{"formula": "NiSnF6", "sg": "C2/m", "xc": "hybrid DFT (HSE06)", "sizes of the largest moments within atomic spheres (Ni) [μB]": 1.77}
{"formula": "magnesium chromium nitride Mg₆CrN₅", "sg": "P6₃/mcm", "xc": "hybrid DFT (HSE06)", "sizes of the largest moments within atomic spheres (Cr) [μB]": 0.76}
{"formula": "Co₂Fe₃Sb(PO₄)₆", "sg": "P1", "xc": "hybrid DFT (HSE06)", "sizes of the largest moments within atomic spheres (Fe) [μB]": 4.07, "sizes of the largest moments within atomic spheres (Co) [μB]": 2.69}
{"formula": "francium silver fluoride Fr₂AgF₈", "sg": "I4/mmm", "xc": "hybrid DFT (HSE06)", "sizes of the largest moments within atomic spheres (Ag) [μB]": 0.38, "sizes of the largest moments within atomic spheres (F) [μB]": 0.23}
{"formula": "SrCeVO4", "sg": "I4mm", "xc": "hybrid DFT (HSE06)", "sizes of the largest moments within atomic spheres (V) [μB]": 1.44, "sizes of the largest moments within atomic spheres (Ce) [μB]": 0.93}
{"formula": "calcium iron oxide CaFeO₃", "sg": "Imma", "xc": "hybrid DFT (HSE06)", "sizes of the largest moments within atomic spheres (Fe) [μB]": 3.51, "lab value": "CaFeO3 (Pnma): ordered moment 3.5 μB (for Fe, the larger of two Fe moments, in a spiral model, at 15 K, by neutron diffraction, on a powder)"}
{"formula": "actinium protactinium oxide AcPa₃O₈", "sg": "R3̄m", "xc": "hybrid DFT (HSE06)", "sizes of the largest moments within atomic spheres (Pa) [μB]": 0.75}
{"formula": "sodium nickel rhodium oxide Na₃NiRh₃O₈", "sg": "R3̄m", "xc": "hybrid DFT (HSE06)", "sizes of the largest moments within atomic spheres (Ni) [μB]": 1.56, "sizes of the largest moments within atomic spheres (Rh) [μB]": 0.32}
{"formula": "beta1-K₂UF₆", "xc": "hybrid DFT (HSE06)", "sizes of the largest moments within atomic spheres (U) [μB]": 1.71}
{"formula": "CaMnO2Cl", "sg": "C2/m", "xc": "hybrid DFT (HSE06)", "sizes of the largest moments within atomic spheres (Mn) [μB]": 3.25}
{"formula": "Hg₂Co₂O₂(SO₄)₂·H₂O", "sg": "Pbcm", "xc": "hybrid DFT (HSE06)", "sizes of the largest moments within atomic spheres (Co) [μB]": 2.63}
{"formula": "Mn₇Sb(PO₄)₁₂", "sg": "P1", "xc": "hybrid DFT (HSE06)", "sizes of the largest moments within atomic spheres (Mn) [μB]": 2.63, "sizes of the largest moments within atomic spheres (O) [μB]": 0.21}